Simulation summary

crystal & symmetry & system & observed & theory & remark & highest optical phonon frequency at Γ [cm⁻¹] \\
\hline
Ni2AuAl5 & P2 & - & - & EAM (force field) & without LO-TO splitting & 311 \\
monoclinic Ru2Cu4Al5In3 & C2 & - & - & PET-OMat-S (machine-learned potential) & without LO-TO splitting & 382 \\
orthorhombic TiNbRu2Co2 & Imm2 & - & - & MACE-MPA-0 (machine-learned potential) & without LO-TO splitting & 323 \\
BaCr4InO7 & F-43m & - & - & MACE-MPA-0 (machine-learned potential) & without LO-TO splitting & 509 \\
β-indium monoselenide & - & uniaxial ε_[0001] = +2%, ε_⊥ = 0 & unstrained InSe (P63/mmc): highest zone-centre phonon = 227 cm⁻¹ (micro-Raman at room temperature) & LDA & without LO-TO splitting & 234 \\
C2H6N4Se2 & P21/c & at 1.5 GPa & - & HSE06+D3 & without LO-TO splitting & 3445 \\
cubic MoMn3Te4 & P-43m & - & - & MACE-MPA-0 (machine-learned potential) & without LO-TO splitting & 184 \\
hexagonal TlIrS2 & P63/mmc & - & - & LDA & without LO-TO splitting & 348 \\
tetragonal Ti8Pb & I4/mmm & - & - & PET-MAD-S 1.6 (machine-learned potential) & without LO-TO splitting & 243 \\
rhombohedral IrPtNi2Al4 & R-3m & - & - & PET-OMat-S (machine-learned potential) & without LO-TO splitting & 324 \\
trigonal Cu3Pt2Ni & P3m1 & - & - & SevenNet-l3i5 (machine-learned potential) & without LO-TO splitting & 260 \\
SmSb2O4Cl & P4/mmm & - & - & SevenNet-l3i5 (machine-learned potential) & without LO-TO splitting & 510 \\